Calculated properties

tetragonal Cu2HgI4, +3% [001] uniaxial strain, lateral dimensions fixed | RS-DDH | calculated band gap 2.05 eV; vs observed: Cu2HgI4 (I-42m): band gap = 1.96 eV (film, optical measurement)
rhombohedral ordered In0.5Ga0.5Se0.75Te0.25 in R3m | revPBE0 | calculated band gap 1.83 eV